DFT results

DFT-PBEsol run on CsPbI3 [Cmcm, orthorhombic] finished: enthalpy of formation = -1.20 eV per atom [experiment: CsPbI3 (Pnma): formation enthalpy = -538.9 kJ/mol (solution calorimetry in DMSO)]
rVV10 run on PtSe4 [P21/c], sheet, 1 layer finished: vacuum work function = 5.08 eV
hybrid DFT (HSE06) run on Na2LiCoH6 (110) surface [Fm-3m, cubic], 7.4 Å film finished: film thickness (nucleus to nucleus) = 7.143 angstrom, minimum distance between any two atoms = 1.506 angstrom
DFT (r2SCAN) run on MgSc2Ru4Al [P4/mmm], Ge substituting for Al, 1 in 4 finished: N(E) within ~0.4 eV of E_F = 0.938 states/eV per atom
HSE12s run on Ti4AlSnC2 (11-20) surface [P-6m2, hexagonal], 6.2 Å film (remark: doubtful: it includes the strain energy of another functional's geometry) finished: surface energy γ = 2.46 J m-2
DFT-PBEsol run on PtCu4Ga (10-10) surface [P-3m1, trigonal], 10.8 Å film finished: vacuum work function = 4.73 eV
BEEF-vdW run on HfTi2C3 (110) surface [I4/mmm, tetragonal], 13.3 Å film finished: vacuum work function = 4.45 eV
DFT (r2SCAN) run on TaRh [Pmma, orthorhombic], W-for-Ta substitution (WTa) (site 1 of 2), 1 in 12 finished: lattice parameter a = 13.67 angstrom, cell length b = 2.839 angstrom, c-axis lattice parameter = 4.808 angstrom, mean distance between the dopant and its 12 nearest neighbours = 2.787 angstrom, lattice volume change on a per-atom basis = -0.527 %